Compound, Space group, Method, Formation energy [eV/atom], lab value
Sb2B3N3, P321, r2SCAN+rVV10, -1.00, -
tetragonal La2Cu2O5, P42/m, r2SCAN+U, -2.45, -
rhombohedral Sr2Y2N3, R-3m, r2SCAN, -1.35, -
trigonal AlSi4P, P3m1, r2SCAN+rVV10, -0.18, -
cubic LiMnCuAl, F-43m, r2SCAN, -0.20, -
CsLaSiO4, P21/c, r2SCAN, -3.07, -
rhombohedral IrGaSi6, R-3, r2SCAN, -0.13, -
monoclinic Cs3K3Pd2PtC6, Cm, r2SCAN, -0.09, -
rhombohedral Au7InGa3Rh3O14, R3, r2SCAN, -1.02, -
rhombohedral ordered GeTe0.75S0.25, R-3m, r2SCAN+rVV10, -0.10, -
V6ON5, P-62m, PBEsol, -1.49, -
Ca2Nb2O7, Pna21, r2SCAN, -3.16, Ca2Nb2O7 (P21): formation enthalpy -3346 kJ/mol (298.15 K)
orthorhombic Ca3Hg3Sb4, Cmc21, r2SCAN, -0.66, -
tetragonal MgAl2SnSb4, I-4, r2SCAN+rVV10, -0.20, -
tetragonal LiCaZn3Al4, P4/mmm, PBEsol, -0.20, -
orthorhombic Li2SiS3, Imm2, HSE06, -1.14, -